Calculated properties

[mTASK] FeCu2Al4 (space group I4/mmm), (101) surface, 11.5 Å film: work function = 4.31 eV
[DFT (PBEsol)] Cr₂Zr₂HfN₅ (space group No. 12), (010) surface plane, 8.9 Å film: work function = 2.82 eV
[BEEF-vdW] In₅Ir (space group No. 140), (100) surface plane, 10.6 Å film: work function = 4.17 eV
[DFT-LDA] TiY₈, (100)-oriented film, about 10 Å thick ({110} on the underlying cubic axes): work function = 3.17 eV
[rev-vdW-DF2] CoPt2Ge4 (space group C2/m), (110) surface, 9.5 Å film: work function = 4.80 eV
[HSE06 hybrid DFT] GaPtBa₂ (space group No. 160), (11-20) surface plane, 6.7 Å film: work function = 2.48 eV
[DFT (PBEsol)] TiScSi (space group No. 129), (001) surface plane, 14.3 Å film: work function = 3.21 eV
[DFT (PBEsol)] Zn₂AuCa (space group No. 63), (001) surface plane, 10.2 Å film: work function = 3.91 eV
[HISS] 1T-PdSe₂, (11-20) surface plane, 7.5 Å film: work function = 5.00 eV; vs observed: PdSe2 (puckered pentagonal layered, Pbca): work function 4.88 eV (film, 20 layers, Kelvin probe force microscopy)
[HSE06 hybrid DFT] Mo₃Ti₅ (space group No. 123), (110) surface plane, 9.0 Å film: work function = 4.60 eV
[BLYP] CuAuPd₃ (space group No. 15), (001) surface plane, 4.5 Å film: work function = 4.93 eV
[r²SCAN+D3(BJ)-ATM] AgAuCa₄N₂ (space group No. 38), (010) surface plane, 8.8 Å film: work function = 3.00 eV
[BEEF-vdW] Nb2Ir2In (space group P4/mbm), (100) surface, 3.8 Å film: work function = 4.57 eV
[HSE06 hybrid DFT] AsP, Si substituting for As in a sheet, 1 in 24: work function = 5.14 eV
[DFT (PBEsol)] Co2PdNi5 (space group R3m), (11-20) surface, 6.3 Å film: work function = 4.65 eV
[r2SCAN meta-GGA] TiCo8 (space group I4/mmm), (100) surface, 11.2 Å film (remark: doubtful): work function = 4.48 eV
[r2SCAN meta-GGA] Rh₂Ti₂Y (space group No. 139), (100) surface plane, 8.4 Å film: work function = 3.74 eV
[SG4] Pt8Al (space group I4/mmm), (100) surface, 16.5 Å film: work function = 5.07 eV
[HSE06 hybrid DFT] Al₅Ni (space group No. 164), (11-20) surface plane, 8.4 Å film: work function = 3.97 eV
[DFT-LDA] Zr3TiAs4 (space group P3m1), (11-20) surface, 9.3 Å film: work function = 4.23 eV
[r2SCAN meta-GGA] WRh4Pt4 (space group I4/mmm), (001) surface, 5.8 Å film: work function = 5.16 eV
[DFT-LDA] MgNiSn2 (space group Cmmm), (100) surface, 11.5 Å film: work function = 4.31 eV
[r²SCAN+D3(BJ)] La₄SrSe₅ (space group No. 139), (100) surface plane, 8.5 Å film: work function = 2.24 eV
[DFT-LDA] CoAg₂Ba₂O₂Se₂ (space group No. 139), (100) surface plane, 4.0 Å film: work function = 2.71 eV
[HSEsol+SOC] MgAuZn2 (space group I-4m2), (100) surface, 10.1 Å film (remark: doubtful): work function = 4.18 eV
[DFT (PBEsol)] UCuSb2 (space group P4/nmm), (101) surface, 3.9 Å film: work function = 4.36 eV
[HSE06 hybrid DFT] NaO3 (space group Imm2), (110) surface, 13.4 Å film: work function = 4.85 eV
[MVS] Nb3Mo2Ru, (010) film, about 14 Å thick ({110} on the underlying cubic axes), with Pt for the outermost Ru: work function = 4.45 eV
[r2SCAN meta-GGA] Ir₂MgO₆ (space group No. 136), (001) surface plane, 13.9 Å film: work function = 5.94 eV
[r²SCAN+D3(BJ)-ATM] PdIn (space group P213), (001) surface, 5.2 Å film: work function = 4.45 eV
[HSE06 hybrid DFT] Cu₃Ni₂Y₂ (space group No. 12), (100) surface plane, 8.8 Å film: work function = 2.97 eV
[optB88-vdW] L12 Rh₃Sc, (111) surface plane, 9.0 Å film: work function = 4.66 eV